Computed values

Calculations on Ga₂O₃ (Pbca) with PBEsol (remark: without LO-TO splitting) yield a highest zone-center phonon of 690 cm-1. Experiment gives Ga2O3 (monoclinic beta, C2/m) a highest zone-centre phonon of 766.7 cm⁻¹ (single crystal, 300 K, Raman scattering).
Calculations on CrCdSi₄O₁₀ (P4/ncc) with PBEsol (remark: without LO-TO splitting) yield a highest zone-center phonon of 1260 cm-1.
With LDA, we obtain for PbHgSe (P3m1) (remark: without LO-TO splitting) a highest zone-center phonon of 115 cm-1.
Calculations on AlBi₃O (Pm3̄m) with r²SCAN (remark: without LO-TO splitting) yield a highest zone-center phonon of 132 cm-1.
With PBEsol, we obtain for Al₆K (Pm3̄m) (remark: without LO-TO splitting) a highest zone-center phonon of 510 cm-1.
With HSE06, we obtain for AlNi₂Cd (P4/mmm) (remark: without LO-TO splitting) a highest zone-center phonon of 317 cm-1.
With LDA, we obtain for CS₂ (P4₂/mnm) (remark: without LO-TO splitting) a highest zone-center phonon of 1527 cm-1. When CS2 (Cmce) is measured, the highest zone-centre phonon is 1530 cm⁻¹ (ATR infrared).
With PET-OMat-S (machine-learned potential), we obtain for L10 PdCo (remark: without LO-TO splitting) a highest zone-center phonon of 212 cm-1.
Calculations on PbAu₂Gd (Fm3̄m) with PET-OMat-S (machine-learned potential) (remark: without LO-TO splitting) yield a highest zone-center phonon of 96 cm-1.
Calculations on Sr₂SiH₈ (C2/m) with MACE-MPA-0 (machine-learned potential) (remark: without LO-TO splitting) yield a highest zone-center phonon of 1968 cm-1.
With PBEsol+D3, we obtain for CO2 (P42/mnm) (at 0.5 GPa) (remark: without LO-TO splitting) a highest zone-center phonon of 2364 cm-1. When CO2 (alpha-CO2 (cubic), Pa-3) is measured, the highest zone-centre phonon is 2344 cm⁻¹ (film, 65 K, infrared transmission spectroscopy).
Calculations on SnInCu₂ (Cmmm) with PET-OMat-S (machine-learned potential) (remark: doubtful: it relaxed to a cell whose proportions differ from the given one's by over 8%; without LO-TO splitting) yield a highest zone-center phonon of 157 cm-1.
Calculations on Ta5Ni (C2/m) with EAM (force field) (remark: without LO-TO splitting) yield a highest zone-center phonon of 192 cm-1.
Calculations on InZn₂Ba₂ (C2/c) with PET-OMAD-S (machine-learned potential) (remark: without LO-TO splitting) yield a highest zone-center phonon of 137 cm-1.
With PBEsol, we obtain for SnHgAg₂Se₂Te₂ (C2) (remark: without LO-TO splitting) a highest zone-center phonon of 212 cm-1.
With r2SCAN+rVV10, we obtain for C₆H₈Cl₂N₂Ni (P2/c) (at 4.5 GPa) (remark: without LO-TO splitting) a highest zone-center phonon of 3287 cm-1.